First-principles data

| Crystal | Symmetry | Case | Functional | Remark | Result | expt. |
|---|---|---|---|---|---|---|
| InS | - | sheet | PBE+D3(BJ) | - | EA 4.73 eV | - |
| trigonal Al8P3As2Sb3 | P3m1 | neutral Sb antisite on the Al site (next to 1 As and 3 Sb), 48-atom simulation cell, with respect to the elemental phases | PBE | - | ΔE_f 1.81 eV | - |
| Si | - | - | PET-OMAD-S (machine-learned potential) | - | volume 20.1 Å^3/atom | volume 20.02 Å³/atom (298 K, diffraction) |
| orthorhombic Hf8C5N | C222 | - | PBE | - | density ρ 12.63 g/cm^3; average nearest-neighbor distance 2.268 Å; a 6.514 Å; b-axis length 9.308 Å; c 6.513 Å; average distance from N to its 6 nearest neighbors 2.314 Å | - |
| orthorhombic MgSn2ZnO4 | Cmmm | - | r²SCAN | - | average distance from Sn to its 6 nearest neighbors 2.457 Å | - |
| tetragonal ZrO2 | - | - | WC | doubtful: it includes the strain energy of another functional's geometry | formation energy per atom -3.58 eV per atom | ZrO2 (phase not stated): formation enthalpy -1100 kJ/mol (298 K) |
| monoclinic RbTlBi2O4 | C2 | - | HSE06@PBE | - | calculated band gap 2.87 eV | - |
| cubic CoP3 | Im-3 | Ru-for-Co substitution, sublattice concentration 1/8 | PBEsol | - | energy of substitution 0.72 eV | - |